Calculated properties

Na2SrGeBr6 (R3) by r²SCAN+rVV10+SOC -> atomic volume 31 Å³ per atom
AgI3 (R-3m) by LDA -> atomic volume 36 Å³ per atom
TiSiO4 (I-4), -1.5% equibiaxial strain in (001) by MS-B86bl -> atomic volume 20 Å³ per atom
rocksalt SrO, +1% strain applied along the [110] axis by PBEsol -> atomic volume 17 Å³ per atom; vs measured: unstrained SrO (Fm-3m): volume 17.18 Å³/atom (diffraction)
Sr2PbSiCl2 (C2/c) by PBEsol (remark: doubtful: it relaxed to a cell whose proportions differ from the given one's by over 8%) -> atomic volume 30 Å³ per atom
Ti3Au (P4/mmm), +1% equibiaxial strain in (001) by PET-OMAD-S (machine-learned potential) -> atomic volume 17 Å³ per atom; vs measured: unstrained Ti3Au (Pm-3m): volume 17.83 Å³/atom (diffraction)
Au2HgSiSe2Te2 (Fmm2) by mBEEF -> atomic volume 28 Å³ per atom
Cu2Ti (Cmcm) by r²SCAN+SOC -> atomic volume 13 Å³ per atom
Rb3HCl2 (P-3m1) by GAM -> atomic volume 34 Å³ per atom
AlN (Fm-3m), +0.8% uniaxial strain along [111] by r2SCAN -> atomic volume 8 Å³ per atom; vs measured: unstrained AlN (P63mc): volume 10.43 Å³/atom (diffraction)
ordered Sr0.25Ca0.75AuSb (Fmm2) by r2SCAN -> atomic volume 27 Å³ per atom
SrMgZn2Ge2 (P-3m1), -0.8% equibiaxial strain in (0001) by SOGGA -> atomic volume 20 Å³ per atom
PbSiO3 (Pm-3m) by PET-OMat-S (machine-learned potential) -> atomic volume 11 Å³ per atom; vs measured: PbSiO3 (P2/c): volume 14.93 Å³/atom (diffraction)
La3YPSbBi2 (Pm) by PBEsol -> atomic volume 31 Å³ per atom
SrMgInZn (R3m) by AM05 -> atomic volume 27 Å³ per atom
Mn2CoAl (F-43m), +1% strain applied along the [001] axis by r2SCAN -> atomic volume 13 Å³ per atom